[PBEsol] GaAl4P5 (space group R3m) (remark: without LO-TO splitting): highest zone-center phonon frequency = 470 cm-1
[PET-OMAD-S (machine-learned potential)] CsCu2I3 (space group Cmcm): volume = 33 Å³/atom; vs experiment: volume 34.94 Å³/atom (diffraction)
[PBE+U] Mg4SnSiO8 (space group F-43m): calculated band gap = 3.2 eV
[vdW-DF-cx] Co2Ni (space group Cm), uniaxial strain ∥ [001]: +1%: density of states within about 0.2 eV of the Fermi level = 0.968 states/eV per atom, spin polarisation near the Fermi level = -68.34 %, largest spin moment on one atom = 1.620 μB
[PBEsol] Ti2TaVSi4 (space group Pmmm), -0.75% uniaxial strain along [010]: density of states within about 0.2 eV of the Fermi level = 0.549 states/eV per atom, energy relative to the unstrained cell = 0.373 meV/atom, uniaxial stress, positive in tension = -1.233 GPa
[PBEsol] CoPd (space group P-6m2), uniaxial strain ∥ [0001]: +1.5%: net magnetic moment = 1.1 μB/atom; vs experiment: unstrained CoPd (Fm-3m): saturation moment per atom 1.16 μB (extrapolated to 0 K and infinite field, magnetic induction)
[PBE] Cd2SSe (space group R-3m): volume = 22 Å³/atom
[SevenNet-l3i5+D3(BJ) (machine-learned potential)] ScAlO3 (scandium aluminate) (space group R3), R3-type order, 71% pairs of dissimilar atoms: formation energy = -3.3 eV/atom